Computed values

* Ti6PdSn (space group P3): DFT-r2SCAN atomic volume 17 Å³ per atom
* Sr2Ag2Bi2Se3S3 (space group Pm): DFT-r2SCAN calculated minimum vertical band gap 1.291 eV
* LaSO (space group Cmce), -2.4% (010) biaxial strain: PET-OMAD-S (machine-learned potential) atomic volume 19 Å³ per atom; vs measured: unstrained LaSO (Cmce): volume 19.43 Å³/atom (diffraction)
* carbon dioxide-I, 0.5 GPa: MS2 conduction-band effective mass 0.70 mₑ
* Hf3S2Se2Te2 (space group P3m1): rev-vdW-DF2 calculated band-gap energy 0.0 eV
* SnGeS3, nanosheet: DFT-r2SCAN unit cell dimension a 6.828 Å, b 10.83 Å, avg. NN distance r_NN 2.290 Å, out-of-plane distance between the outermost atoms 7.199 Å, minimum first-shell distance around S 2.199 Å, distance from S to its farthest first-shell neighbor 2.232 Å
* Sc2NiGaO6 (space group R3), in the Sc2NiAlO6 lattice: v2-sregTM average DOS within approximately ±0.2 eV of the Fermi level 0.302 states/eV per atom, degree of spin polarisation around E_F 100 %, largest atomic spin magnetic moment 0.871 μB
* Ca4ZnSe5 (space group R-3m): DFT-HSE06 calculated band-gap energy 2.9 eV
* V4Pd3Pt (space group Fmm2): DFT-r2SCAN atomic volume 14 Å³ per atom
* Y2Pd2O5 (space group P4_2/m): DFT-PBEsol θ_D from the mean sound velocity 388.9 K
* Re3S3Se2Te (space group P3m1): DFT (LDA) (remark: doubtful: it includes the strain energy of another functional's geometry) enthalpy of formation -0.2 eV atom⁻¹
* CaCu3O4 (space group Cmmm): DFT-PBEsol (remark: doubtful) enthalpy of formation -1.2 eV atom⁻¹
* ordered Ga0.625Al0.375Te0.125Se0.875 (space group P3m1), -0.75% (0001) biaxial strain: DFT (LDA) calculated band-gap energy 0.4 eV
* GaAl4Sb2As3 (space group I-4m2): DFT-HSE06 calculated band-gap energy 1.4 eV
* CrZrN2 (space group C2/m), spins 120° spiral: BLYP calculated band-gap energy 0.0 eV
* wurtz-stannite MgCu2SiSe4, +4.5% (010) biaxial strain, out-of-plane dimension fixed: MACE-MPA-0 (machine-learned potential) strain energy E_s 32.55 meV atom⁻¹, direction-averaged in-plane stress σ_ip (positive for tension) 4.629 GPa
* ZrSeTe (space group P2_1/m), 4 GPa: HSE06+D3(BJ) calculated band-gap energy 0.0 eV
* Cd6S2Se3Te (space group Cm), -0.8% (001) biaxial strain: Stillinger-Weber (force field) atomic volume 27 Å³ per atom
* Sc6C2N (space group C2/m), in the Y6C2N lattice: DFT-r2SCAN avg. NN distance r_NN 2.360 Å, ⟨d_NN⟩ (Sc site, 3-fold coordination) 2.387 Å
* SnNi2AuIn2 (space group Cmmm): DFT (LDA) average DOS within approximately ±0.2 eV of the Fermi level 0.521 states/eV per atom
* KHgS (space group C2/m): DFT-PBEsol min. optical phonon freq. at Γ (imag. as negative) 47.52 1/cm
* GaB3N2P2, nanosheet, +2% in-plane uniaxial strain perpendicular to the shortest lattice vector: DFT-PBEsol (remark: doubtful) IP 5.1 eV
* MnVSe3 (space group P2_1/m): HISS calculated band-gap energy 0.0 eV
* MoZr5N5 (space group C2/m): DFT-PBEsol calculated band-gap energy 0.0 eV